Task: estimate the r2SCAN result for BaSr₄Ta₂Nb₂O₁₅ (P3m1, #156).
Answer: volume 13.6 Å³/atom

Q: What does PBEsol give for a neutral Mg vacancy in MgZnO2 (R-3m) (64-atom cell, from the pure elements)?
A: The formation energy is 7.02 eV.

Q: What does rVV10 give for a 2D form of SnO (Pnma, #62) (1-layer slab)?
A: The electron affinity is 3.04 eV.
As measured, SnO (P4/nmm) has an electron affinity of 3.8 eV (printed film about 4 nm thick, UPS).

Task: estimate the PBEsol result for a slab cut parallel to the (111) plane of PtNi₃ (thickness ≈ 8 Å, Mn substituted for the outermost Pt).
Answer: net magnetic moment 1.02 μB/atom

Q: What does PBEsol give for InGaAs₂ (P3m1, #156)?
A: The lattice constant a is 4.140 Å, the lattice constant c is 6.845 Å, the density is 5.465 g/cm³, the mean distance to the nearest neighbour is 2.502 Å and the shortest distance between two atoms is 2.455 Å.

Q: What does PBE give for a (001)-oriented surface of rutile GeO₂ (P4₂/mnm, #136) (5.8 Å thick)?
A: The electron affinity is 5.83 eV.

Task: estimate the PBE result for a nitrogen dopant on a carbon site (next to 3 Mo and 3 Ti) in TiMo₃Al₂C₂ (P3m1, #156) (1 of 8 replaced) (remark: doubtful: it includes the strain energy of another functional's geometry).
Answer: substitution energy -1.26 eV

Task: estimate the PBE result for Ru substituting for Fe in FeCo3B2 (Fmm2) (1 in 6).
Answer: density of states within about 0.4 eV of the Fermi level 0.944 states/eV per atom, spin polarisation near the Fermi level -45.76 %, net spin moment of the cell 30.08 μB and largest spin moment on one atom 2.123 μB

Task: estimate the PBEsol result for a (100)-oriented surface of ZrTiO₄ (I-4m2, #119) (5.8 Å thick).
Answer: electron affinity 4.04 eV

Q: What does PBE give for a neutral interstitial lithium atom in InGa₂AlO₆ (Cm, #8) (30-atom supercell, elemental reference states)?
A: The formation energy is 0.10 eV.

Task: estimate the SevenNet-l3i5 (machine-learned potential) result for a fluorine dopant on an oxygen site (1-fold site) in Pb₂CuTeO₆ (I4/m, #87) (1 of 30 replaced).
Answer: substitution energy -1.89 eV

Task: estimate the HSE06@PBE result for a (010)-oriented surface of MgZn₃O₄ (Cm, #8) (6.5 Å thick).
Answer: calculated band gap 3.57 eV
In the lab, MgZn3O4 (alloy, P63mc) shows a band gap of 3.83 eV (film, optical absorption).

Q: What does r2SCAN give for a 2D form of 2H graphite (C) (5-layer)?
A: The work function is 4.35 eV.
When C (monolayer graphene, P63/mmc) is measured, the work function is 4.52 eV (monolayer, scanning Kelvin probe force microscopy).

Q: What does PBE give for a neutral missing aluminum atom (site 2 of 3) in GaAlN₂ (P3m1, #156) (48-site supercell)?
A: The mean outward shift of the defect site's first shell of neighbours is 0.239 Å and the largest shift of a host atom is 0.267 Å.

Q: What does LDA give for neutral antisite silicon on the germanium sublattice (site 7 of 7) in Sn₄Ge₇Si (P3m1, #156) (36-atom supercell, elemental reference states)?
A: The formation energy is 0.17 eV.

Q: What does PBE give for TiPdCdZn (Pmm2) (remark: doubtful: it includes the strain energy of another functional's geometry)?
A: The formation energy is -0.19 eV/atom.

Task: estimate the PBE result for a (111)-oriented surface of cubic PbF₂ (10.4 Å thick).
Answer: calculated smallest direct gap 4.245 eV
As measured, bulk PbF2 (cubic, Fm-3m) has a band gap of 5.0 eV.

Task: estimate the r2SCAN result for In₂Ga₃AlAs₆ (Cm, #8).
Answer: mean distance from As to its 4 nearest neighbours 2.520 Å

Q: What does PBEsol+U give for a (110)-oriented surface of rutile (TiO₂) (13.0 Å thick)?
A: The calculated band gap is 2.28 eV.
Experiment gives bulk TiO2 (rutile, P42/mnm) a band gap of 3.05 eV (approximate).

Task: estimate the PBEsol result for Mg₄ZnO₅ (I4/m, #87).
Answer: mean electron effective mass 0.32 m_e

Q: What does r2SCAN give for a manganese dopant on a molybdenum site in WMoPt₂ (Pmm2, #25) (1 of 8 replaced)?
A: The density of states within about 0.4 eV of the Fermi level is 0.568 states/eV per atom, the spin polarisation near the Fermi level is 2.60 %, the net spin moment of the cell is 3.413 μB and the largest spin moment on one atom is 3.809 μB.

Task: estimate the MACE-MPA-0+D3(BJ) (machine-learned potential) result for KNaTaNbO₆ (F-43m, #216).
Answer: highest zone-centre vibration of the computed cell 920.0 cm⁻¹

Task: estimate the HSE06 result for MgCdZn₂O₄ (I-42m, #121).
Answer: calculated band gap 2.47 eV

Task: estimate the PBEsol result for a (100)-oriented surface of MgSiO₃ (C2/m, #12) (6.2 Å thick).
Answer: calculated smallest direct gap 5.027 eV
In experiments on bulk MgSiO3 (enstatite, Pbca), the band gap is 8.8 eV (300 K, normal-incidence specular reflectance).